When orthorhombic AcB2Cl [Immm, #71] is calculated with r2SCAN+rVV10, the bulk modulus B_0 is 86 GPa.

When γ-magnesium silver antimonide is calculated with r2SCAN+rVV10, the bulk modulus B_0 is 69 GPa.

We ran r2SCAN meta-GGA on orthorhombic OsSeS [Pca2_1, #29] and found that its bulk modulus B_0 is 188 GPa.

When cubic GdRh2Pb [Fm-3m, #225] is calculated with r2SCAN meta-GGA, the bulk modulus B_0 is 133 GPa.

We ran r2SCAN meta-GGA on cubic MnRu [Pm-3m, #221] and found that its bulk modulus B_0 is 207 GPa.

When tetragonal Ba2Zn3As2O2 [I4/mmm, #139] is calculated with r2SCAN meta-GGA, the bulk modulus B_0 is 69 GPa.

We ran r2SCAN meta-GGA on CrBe2 [Fd-3m] and found that its bulk modulus B_0 is 125 GPa.

We ran DFT (PBE) on tetragonal VSi2O6 [P4_2/mnm, #136] and found that its bulk modulus B_0 is 256 GPa.

When EuOs2P2 [I4/mmm] is calculated with r2SCAN meta-GGA, the bulk modulus B_0 is 93 GPa.

We ran r2SCAN meta-GGA on tetragonal KTaN2 [P4/nmm, #129] and found that its bulk modulus B_0 is 81 GPa.

We ran r2SCAN+U on orthorhombic BiMnO(BO3) [Pnma, #62] and found that its bulk modulus B_0 is 66 GPa.

We ran r2SCAN meta-GGA on tetragonal Zr3Pd [I-42m, #121] and found that its bulk modulus B_0 is 113 GPa.

We ran r2SCAN+U on orthorhombic BeAl2VO6 [Pna2_1, #33] and found that its bulk modulus B_0 is 233 GPa.

When TlLu2CuS4 [P2/m] is calculated with r2SCAN+rVV10, the bulk modulus B_0 is 64 GPa.

We ran r2SCAN meta-GGA on cubic lutetium mononitride [Fm-3m, #225] and found that its bulk modulus B_0 is 186 GPa.

We ran r2SCAN meta-GGA on cubic Cs2TlAgF6 [Fm-3m, #225] and found that its bulk modulus B_0 is 48 GPa.

When monoclinic ordered Hf0.5Ti0.5O2 [P2/c, #13] is calculated with r2SCAN meta-GGA, the bulk modulus B_0 is 166 GPa. Experiment gives Hf0.5Ti0.5O2 (columbite-type (alpha-PbO2), disordered cations, Pbcn) a bulk modulus of 147 GPa (ceramic, 300 K, high-pressure x-ray diffraction).

When orthorhombic ZrNi2Cu [Pmmn, #59] is calculated with r2SCAN meta-GGA, the bulk modulus B_0 is 171 GPa.

We ran r2SCAN meta-GGA on vysotskite (palladium(II) sulfide) [P4_2/m, #84] and found that its bulk modulus B_0 is 124 GPa.

We ran r2SCAN+rVV10 on Tl2WSe4 [Pnma] and found that its bulk modulus B_0 is 20 GPa.

We ran r2SCAN+rVV10 on NaHoF4 [P4/nbm] and found that its bulk modulus B_0 is 75 GPa.

We ran r2SCAN meta-GGA on EuRu2P2 [I4/mmm] and found that its bulk modulus B_0 is 90 GPa.

When cubic Gd3HgB [Pm-3m, #221] is calculated with r2SCAN meta-GGA, the bulk modulus B_0 is 56 GPa.

We ran DFT (PBE) on hexagonal Ta3B2As2 [P-6m2, #187] and found that its bulk modulus B_0 is 213 GPa.

We ran r2SCAN meta-GGA on cubic FeNiAl2 [Fm-3m, #225] (spin-unpolarized) and found that its bulk modulus B_0 is 189 GPa.

We ran r2SCAN+rVV10 on rhombohedral PTO [R-3, #148] and found that its bulk modulus B_0 is 47 GPa. Experiment gives PbTiO3 (tetragonal perovskite, P4mm) a bulk modulus of 82.4 GPa (powder, 298 K, Birch-Murnaghan fit, K0' fixed at 4, diamond-anvil X-ray diffraction).

We ran r2SCAN meta-GGA on rock-salt holmium monoselenide and found that its bulk modulus B_0 is 91 GPa.

We ran r2SCAN meta-GGA on Gd2Ir3BeSi4 [P-4m2] and found that its bulk modulus B_0 is 165 GPa.

When orthorhombic Ni5Ga3 [Pbam, #55] (spin-unpolarized) is calculated with r2SCAN meta-GGA, the bulk modulus B_0 is 188 GPa.

When cubic Li2RhGa [F-43m, #216] is calculated with DFT (PBE), the bulk modulus B_0 is 83 GPa.

When hexagonal TiVP [P-62m, #189] is calculated with r2SCAN meta-GGA, the bulk modulus B_0 is 179 GPa.

When orthorhombic AgIn3As2Te2 [Pmc2_1, #26] is calculated with r2SCAN+rVV10, the bulk modulus B_0 is 50 GPa.